formula	space group	case	functional	remark	net magnetization [Bohr magnetons per atom]	measured
Ti4CoAg8Al3	P4/mmm	at 8 GPa	DFT-r2SCAN	-	0.40	-
NbV3CN3	P3m1	-	DFT-r2SCAN	-	0.38	-
Mn2AlB2 MAB phase	Cmmm	uniaxial strain ∥ [001]: +2%	DFT-r2SCAN	-	0.20	-
intermetallic Rh5Co7	P3m1	-	DFT (LDA)	-	1.17	-
intermetallic Ti3IrCo2	P-3m1	uniaxial strain ∥ [1-100]: +2%	DFT-PBEsol	-	0.38	-
intermetallic CrIr2Ni	I-4m2	-	DFT-r2SCAN	-	0.00	-
FeOF	P41212	-	HSE03	not the ground state	1.67	-
Ti3CrN2	Imma	-	DFT-r2SCAN	-	0.31	-
C10H10FeN4O10	P-1	at a pressure of 1.5 GPa	DFT-r2SCAN	-	0.11	-
intermetallic WIrCoCu	F-43m	at a pressure of 4 GPa	DFT-PBEsol	-	0.26	-
L21 MnRh2Si	-	-	DFT-r2SCAN	-	1.25	-
SrCaFeGeO6	F-43m	-	DFT-r2SCAN	-	0.40	-
iron niobium sulfide FeNb2S6	Cc	-	r2SCAN+D3(BJ)	-	0.06	-
CaMnRuGe2	I-4m2	spins parallel	DFT-PBEsol	-	0.51	-
AlB2-type MnB2	P6/mmm	+2.25% shear strain between [1-100] and [0001]	DFT-r2SCAN	-	0.00	unstrained MnB2 (AlB2 type, P6/mmm): saturation moment per atom = 0.0833 μB (bulk magnetic measurements)
Mn2CoInN	P4/mmm	+2% biaxial strain in the (001) plane	DFT-HSE06	-	1.52	-
Ba2UMnO6	Fm-3m	-	PBEsol+U	-	0.50	-
Cr3HfCN3	P4/mmm	-	v2-sregTM	-	1.01	-
W3VSe8	P-6m2	+1.6% biaxial strain in the (10-10) plane	DFT (LDA)	-	0.07	-
intermetallic Y2Ir2Co	Immm	at a pressure of 5 GPa	BLYP	-	0.21	-
WCoNi6	Fmmm	-	DFT-r2SCAN	-	0.40	-
titanium manganese telluride TiMnTe4	C2/m	-	MS1	-	0.55	-
UCu2Si2	I4/mmm	-	optB88-vdW	-	0.48	saturation moment per atom = 0.35 μB (single crystal, 2 K, magnetisation)
intermetallic Co4AgRu5	P4/mmm	uniaxial ε_[100] = +2%, ε⊥ = 0	DFT-HSE06	doubtful	1.73	-
CsRbIrCl4Br2	I-4m2	-	DFT (LDA)	-	0.10	-
vanadium molybdenum zirconium nitride VMo5ZrN7	R3m	-	r2SCAN+rVV10	doubtful	0.06	-
intermetallic WNi7	Fm-3m	uniaxial strain ∥ [111]: +2.4%	OFR2	doubtful	0.19	-
intermetallic Mn2Co3Au3	Pmmm	-	DFT-HSE06	doubtful: it relaxed to a cell whose proportions differ from the given one's by over 8%	1.83	-
β-MnO2	-	(001) biaxial strain, ε = +1.5%	DFT-r2SCAN	-	0.00	-
MnCo2B4	Immm	spins 90° spiral	DFT-r2SCAN	-	0.00	-
magnesium lanthanum manganese oxide MgLa2MnO6	R-3	-	HLE17	-	0.30	-
rubidium chromium selenide Rb3CrSe4	I-43m	-	DFT-r2SCAN	-	0.12	-